Simulation summary

[r²SCAN] Os1 P1 S1 (space group P2_1/c, no. 14): K_0 = 206 GPa
[r²SCAN] Na2 O2 Sr1 (space group P-3m1, no. 164): K_0 = 69 GPa
[r²SCAN] Ga2 O7 Sc2 Zn1 (space group P6_3mc, no. 186): K_0 = 193 GPa
[r2SCAN+rVV10] AlSbO4 (space group P21212): K_0 = 227 GPa
[r²SCAN] C1 F2 Sc2 (space group P-3m1, no. 164): K_0 = 70 GPa
[r²SCAN] Mg1 O6 Pt3 (space group Cmmm, no. 65): K_0 = 211 GPa
[r²SCAN] Pd6 Sr2 Tl1 (space group C2/m, no. 12): K_0 = 90 GPa
[r²SCAN] Ni2InGa2 (space group P-3m1): K_0 = 128 GPa
[r²SCAN] Hf1 Mg1 N2 (space group R-3m, no. 166): K_0 = 197 GPa
[r²SCAN] Sc2O2S (scandium oxysulfide) (space group P6_3/mmc, no. 194): K_0 = 151 GPa
[r2SCAN+rVV10] B1 K3 P2 (space group Immm, no. 71): K_0 = 21 GPa
[r2SCAN+rVV10] BPSe4 (space group I-4): K_0 = 36 GPa
[r²SCAN] Al3 Cu2 (space group P-3m1, no. 164): K_0 = 118 GPa
[r²SCAN] AlTaO4 (space group I41md): K_0 = 238 GPa
[r²SCAN] 2H-SiC (space group P63mc): K_0 = 228 GPa; vs experiment: SiC (phase not stated): bulk modulus 213 GPa (ceramic)
[r²SCAN] Ac2O3 (space group P-3m1): K_0 = 108 GPa
[r²SCAN] Ru1 S2 Sr1 (space group R-3m, no. 166): K_0 = 103 GPa
[r²SCAN] ThOSe (thorium oxyselenide) (space group P4/nmm, no. 129): K_0 = 125 GPa
[r²SCAN] Cl16 F16 K7 Na1 Sc8 (space group Fmm2, no. 42): K_0 = 23 GPa
[r²SCAN] hexagonal La2O3 (space group P-3m1): K_0 = 122 GPa; vs experiment: bulk modulus 102 GPa (powder, high-pressure X-ray diffraction)
[r²SCAN] HfSiO4 (hafnium silicate) (space group I4_1/amd, no. 141): K_0 = 237 GPa
[r²SCAN] NaF (space group P63/mmc): K_0 = 54 GPa; vs experiment: NaF (Fm-3m): bulk modulus 51.4 GPa (4.2 K)
[r²SCAN] Ba3Y4O9 (space group R3): K_0 = 112 GPa
[r²SCAN] F1 O1 Rh1 (space group P2_1/c, no. 14): K_0 = 165 GPa
[r²SCAN] ThOS (thorium oxysulfide) (space group P4/nmm, no. 129): K_0 = 143 GPa; vs experiment: bulk modulus 201 GPa
[r²SCAN] Ga2 Hf1 (space group I4_1/amd, no. 141): K_0 = 115 GPa
[r²SCAN] Li2SrO2 (space group P-3m1): K_0 = 84 GPa
[r²SCAN] Si53Se (space group F-43m): K_0 = 94 GPa
[r²SCAN] Be1 S2 Zn1 (space group P-4m2, no. 115): K_0 = 87 GPa
[r²SCAN] Ga3 Hf2 (space group Fdd2, no. 43): K_0 = 129 GPa
[r²SCAN] Ga1 Sb1 Zr1 (space group I4/mmm, no. 139): K_0 = 91 GPa
[r²SCAN] Al1 Ge1 Li1 O4 (space group Imma, no. 74): K_0 = 185 GPa